{"formula": "InC", "sg": "P63/mmc", "xc": "optB86b-vdW", "minimum optical phonon frequency ω_min at the Γ point (imaginary modes negative) [cm⁻¹]": 63.31}
{"formula": "Ba₄AlSn₃", "sg": "Pmm2", "case": "(001) biaxial strain, ε = +3.6%", "xc": "PBE", "unit-cell edge length a [Å]": 4.864, "b-axis length [Å]": 5.480, "c [Å]": 12.51, "theoretical density [g/cm³]": 4.645, "mean nearest-neighbour (NN) spacing [Å]": 3.341, "shortest Sn–X distance (X in the first shell) [Å]": 2.936}
{"formula": "Fe₃Ir₄Ni₂Si₃", "sg": "P3̄m1", "xc": "WC", "magnetization M [μB/atom]": 0.86}
{"formula": "WSiC2", "sg": "P3m1", "case": "+2.4% biaxial strain in the (10-10) plane", "xc": "PBEsol", "average DOS within approximately ±0.2 eV of the Fermi level [states/eV per atom]": 0.358}
{"formula": "Mn₄Te₃Se", "sg": "R3̄m", "case": "ε_[0001] = -0.75%, uniaxial", "xc": "PBEsol", "theoretical band-gap energy [eV]": 0.23}
{"formula": "LaMn₂Li₃", "sg": "P6/mmm", "xc": "PBEsol", "remark": "not the ground state", "cell volume per atom [Å³ per atom]": 18.7}
{"formula": "3C-GaP", "case": "-3% (001) biaxial strain, out-of-plane dimension fixed", "xc": "GFN1-xTB (tight binding)", "E(ε) − E(0) [meV per atom]": 21.01, "mean biaxial stress (tension positive) [GPa]": -5.313}
{"formula": "Ni4PdCuSn2", "sg": "R-3m", "xc": "PW91", "formation energy per atom [eV/atom]": -0.13}
{"formula": "YAlO₃", "sg": "R3̄c", "case": "sheared by +1.12% between the [0001] and [11̄00] axes", "xc": "HSE06@PBE", "theoretical band-gap energy [eV]": 6.95}
{"formula": "SnPbS₂", "sg": "P4/mmm", "xc": "LDA", "formation energy per atom [eV/atom]": -0.58}
{"formula": "RuCuTi₂", "sg": "P4/mmm", "xc": "PBEsol", "product of resistivity and electron mean free path, averaged over directions [10⁻¹⁶ Ω m²]": 8.761, "ρ0λ within the basal plane [10⁻¹⁶ Ω m²]": 9.292, "c-axis resistivity–mean free path product [10⁻¹⁶ Ω m²]": 7.863, "Voigt-Reuss-Hill Poisson ratio ν_VRH": 0.338, "vL (polycrystal) [km s⁻¹]": 5.915, "S-wave velocity of the polycrystalline material [km s⁻¹]": 2.928}
{"formula": "CoNi₂Pd", "sg": "I4̄m2", "xc": "PET-OMat-S (machine-learned potential)", "cell volume per atom [Å³ per atom]": 12.0}
{"formula": "Mg₃CdSnSiO₈", "sg": "R3m", "xc": "MACE-MPA-0 (machine-learned potential)", "cell volume per atom [Å³ per atom]": 11.5}
{"formula": "Sn₃GeSi₂N₈", "sg": "Pm", "case": "(010) biaxial strain, ε = -0.8%", "xc": "PBE", "remark": "doubtful", "directionally averaged hole effective mass (harmonic mean) [m0]": 1.681}
{"formula": "Sc₂GaAlO₆", "sg": "P6̄m2", "xc": "MACE-MPA-0 (machine-learned potential)", "Voigt–Reuss–Hill shear modulus [GPa]": 88.96, "Young's modulus (Voigt–Reuss–Hill average) [GPa]": 228.4, "single-crystal elastic constant C11 [GPa]": 290.6, "single-crystal elastic constant C12 [GPa]": 135.5, "single-crystal elastic constant C13 [GPa]": 125.5, "single-crystal elastic constant C33 [GPa]": 241.0}
{"formula": "Pb2TiSnO6", "sg": "Pmm2", "case": "+5.4% shear strain between [010] and [001]", "xc": "PBEsol", "theoretical minimum direct band gap [eV]": 2.163}
{"formula": "CaHfAs₂", "sg": "R3̄m", "case": "(0001) biaxial strain, ε = +1%", "xc": "PBEsol", "average DOS within approximately ±0.2 eV of the Fermi level [states/eV per atom]": 0.158, "average Fermi velocity [10⁵ m/s]": 6.197, "E(ε) − E(0) [meV per atom]": 1.790, "mean biaxial stress (tension positive) [GPa]": 1.343}
{"formula": "hexagonal FeGe", "sg": "P6/mmm", "case": "FM ordering", "expt.": "FeGe (P213): volume = 12.89 Å³/atom (diffraction)", "xc": "LDA", "cell volume per atom [Å³ per atom]": 13.4}
{"formula": "wurtzite BP", "case": "(0001) biaxial strain, ε = +1%", "expt.": "unstrained BP (F-43m): volume = 11.68 Å³/atom (diffraction)", "xc": "SCAN", "cell volume per atom [Å³ per atom]": 11.8}
{"formula": "In2Al3Sb2As3", "sg": "R3m", "xc": "LAK", "theoretical minimum direct band gap [eV]": 0.301}
{"formula": "SnS", "case": "2D sheet, strained -1.5% along both in-plane axes", "xc": "LDA", "EA [eV]": 3.52}
{"formula": "Ti₃V₂Ge₃", "sg": "P6₃/mcm", "case": "ε_[0001] = +0.8%, uniaxial", "xc": "PBE", "average DOS within approximately ±0.4 eV of the Fermi level [states/eV per atom]": 0.773, "E(ε) − E(0) [meV per atom]": 0.875, "uniaxial tensile stress (negative in compression) [GPa]": 2.396}
{"formula": "TiZrN₂", "sg": "P4/mmm", "case": "under 4 GPa", "xc": "PET-MAD-S 1.6 (machine-learned potential)", "cell volume per atom [Å³ per atom]": 10.8}
{"formula": "MgZnSi₂N₄", "sg": "P2₁", "xc": "LDA", "theoretical minimum direct band gap [eV]": 3.945}
{"formula": "Li₂Co₃NbO₈", "sg": "P6₃mc", "case": "ε_[112̄0] = +1.2%, uniaxial", "xc": "PBE", "average strain perpendicular to the loading direction [%]": -0.375}
{"formula": "MgZnW₂O₈", "sg": "P2", "xc": "r²SCAN", "CBM effective mass [m0]": 1.77}
{"formula": "Sc₄InGaN₆", "sg": "Cm", "xc": "PET-OMAD-S (machine-learned potential)", "cell volume per atom [Å³ per atom]": 11.1}
{"formula": "SnSi4C5", "sg": "R3m", "xc": "GFN1-xTB (tight binding)", "directionally averaged hole effective mass (harmonic mean) [m0]": 1.028}
{"formula": "Ti₂NiAl₃", "sg": "Pmm2", "xc": "EAM (force field)", "minimum optical phonon frequency ω_min at the Γ point (imaginary modes negative) [cm⁻¹]": 80.34}
{"formula": "wurtzite CdTe", "sg": "P63mc", "expt.": "CdTe (P63mc): band gap = 1.47 eV (film, UV-Vis absorption)", "xc": "HSE06@PBE", "theoretical band-gap energy [eV]": 1.48}
{"formula": "3R-MoTe2", "sg": "R3m", "expt.": "MoTe2 (P63/mmc): smallest direct gap = 1.03 eV (room-temperature photoluminescence)", "xc": "SCAN", "theoretical minimum direct band gap [eV]": 1.197}
{"formula": "Li₂Zn₂NP", "sg": "R3m", "xc": "SevenNet-0 (machine-learned potential)", "minimum optical phonon frequency ω_min at the Γ point (imaginary modes negative) [cm⁻¹]": 104.9}